{"formula": "Sc7CoCl12", "sg": "R-3, #148", "case": "conduction-band electrons", "xc": "HSE06+SOC", "remark": "The electrons are so heavy that they may hop rather than move in bands, which the calculation assumes", "Seebeck coefficient S at room temperature and doping concentration 1e+18 cm⁻³ [uV/K]": -747, "Seebeck coefficient S at room temperature and doping concentration 1e+19 cm⁻³ [uV/K]": -549, "Seebeck coefficient S at room temperature and doping concentration 1e+20 cm⁻³ [uV/K]": -350, "Seebeck coefficient S at room temperature and doping concentration 1e+21 cm⁻³ [uV/K]": -146}
{"formula": "lithium peroxide", "sg": "P-62m, #189", "xc": "r²SCAN", "remark": "without LO-TO splitting", "highest Γ-point phonon frequency [1/cm]": 895, "measured": "Li2O2 (P63/mmc): highest zone-centre phonon 790 cm⁻¹ (powder, Raman)"}
{"formula": "Sn2Ga2Ca3SiO12", "sg": "I4_1/acd, #142", "case": "at 600 K", "xc": "r²SCAN", "intragrain lattice thermal conductivity along a for a grain size of 100 nm [W/mK]": 2.5, "b-axis κ_ph within one 100 nm crystallite [W/mK]": 2.5, "grain-interior phonon thermal conductivity parallel to c at 100 nm grain size [W/mK]": 3.0}
{"formula": "RhBa4SbO8", "sg": "Cmmm, #65", "case": "free holes", "xc": "HSE06+SOC", "Seebeck coefficient S at room temperature and doping concentration 1e+18 cm⁻³ [uV/K]": 633, "Seebeck coefficient S at room temperature and doping concentration 1e+19 cm⁻³ [uV/K]": 436, "Seebeck coefficient S at room temperature and doping concentration 1e+20 cm⁻³ [uV/K]": 248, "Seebeck coefficient S at room temperature and doping concentration 1e+21 cm⁻³ [uV/K]": 108}
{"formula": "Ga2Te2Se", "sg": "Cc, #9", "case": "free holes", "xc": "HSE06+SOC", "(PF/τ)_max (300 K) [×10¹⁰ W/(m K² s)]": 4.5, "(PF/τ)_max (600 K) [×10¹⁰ W/(m K² s)]": 15, "(PF/τ)_max (900 K) [×10¹⁰ W/(m K² s)]": 25}
{"formula": "AlScSr2O5", "sg": "Ima2, #46", "case": "free holes", "xc": "HSE06+SOC", "Seebeck coefficient S at T = 900 K and doping concentration 1e+18 cm⁻³ [uV/K]": 739, "Seebeck coefficient S at T = 900 K and doping concentration 1e+19 cm⁻³ [uV/K]": 541, "Seebeck coefficient S at T = 900 K and doping concentration 1e+20 cm⁻³ [uV/K]": 344, "Seebeck coefficient S at T = 900 K and doping concentration 1e+21 cm⁻³ [uV/K]": 153}
{"formula": "gamma-zirconium monohydride", "xc": "r²SCAN", "Δa/a_0 in percent at a ΔV/V_0 of 1%": 0.39, "Δc/c_0 in percent at a ΔV/V_0 of 1%": 0.22}
{"formula": "BiSiTe3", "sg": "P-31m, #162", "xc": "r²SCAN+rVV10", "phonon contribution to the Helmholtz free energy (T = 50 K) [meV/atom]": 24, "phonon contribution to the Helmholtz free energy (T = 100 K) [meV/atom]": 16, "phonon contribution to the Helmholtz free energy (T = 200 K) [meV/atom]": -13, "phonon contribution to the Helmholtz free energy (T = 298 K) [meV/atom]": -53, "phonon contribution to the Helmholtz free energy (T = 600 K) [meV/atom]": -219, "phonon contribution to the Helmholtz free energy (T = 1000 K) [meV/atom]": -498}